With MACE-MPA-0 (machine-learned potential), we obtain for NbMoCSi (Pmm2, #25) a volume of 13.3 Å³ per atom.
With GW (G₀W₀@LDA), we obtain for cubic perovskite KMgF3 ((001) biaxial strain, ε = +1%) a calculated band gap of 11.55 eV.
With DFT (PBE), we obtain for Ge3Si (R3m, #160) ((11-20) biaxial strain, ε = +2.4%) (remark: without LO-TO splitting) a highest zone-center phonon frequency of 368 cm⁻¹.
Calculations on the sodium lithium sulfide NaLiS2 (P6_3/mmc, #194) (uniaxial strain ε = +0.8% along [1-100]) with PBE0@PBE yield a calculated smallest direct gap of 2.707 eV.
With PBE+D3(BJ), we obtain for WHfSe2Te2 (P-6m2, #187) (uniaxial strain ε = -2% along [11-20]) a volume of 22.8 Å³ per atom.
Calculations on intermetallic MnCoPdFe (P4mm, #99) with DFT (PBE) yield a volume of 13.1 Å³ per atom.
Calculations on 4H-SiC (P6_3mc, #186) (initialized in form 2 of P63mc) with DFT (PBEsol) yield an energy relative to the P63mc (form 1) structure of -0.12 meV/atom.
Calculations on Li3AgCl3Br (I4mm, #107) (uniaxial strain ε = -2% along [110]) with HSE06@PBE yield a calculated smallest direct gap of 4.794 eV.
With MACE-MPA-0 (machine-learned potential), we obtain for RbMg2AsSe (I-4m2, #119) a volume of 32.6 Å³ per atom.
Calculations on tetragonal SrTiO3 (I4/mcm, #140) with DFT (PBE) yield an energy relative to the P4/mbm structure of -0.82 meV/atom.
Calculations on ZrSiC2 (R3m, #160) with PET-OMAD-S+D3(BJ) (machine-learned potential) yield a volume of 12.9 Å³ per atom.
With DFT (PBE), we obtain for Cs2AgSbCl6 double perovskite (Fm-3m, #225) ([110], [001] shear strain component = +5.4%) an energy relative to the unstrained cell of 2.371 meV/atom and a shear stress of 0.444 GPa.
Calculations on Al3As2Sb (Imm2, #44) ((001) biaxial strain, ε = -1%) with r2SCAN+D3(BJ) yield an energy relative to the unstrained cell of 1.821 meV/atom and a mean in-plane stress, positive in tension of -1.148 GPa.
Calculations on ferruccite (NaBF4) with PET-MAD-S 1.6 (machine-learned potential) yield a formation energy of -3.20 eV per atom. Measurements on it find a formation enthalpy of -1844.7 kJ/mol (298 K).
Calculations on AuMnC2O6 (R-3) (at 20 GPa) with DFT-LDA yield a volume of 8.5 Å³ per atom.
With DFT (PBE), we obtain for the molybdenum phosphide MoP (P6_3/mmc, #194) a volume of 14.6 Å³ per atom. In the lab, MoP (P-6m2) shows a volume of 14.35 Å³/atom (diffraction).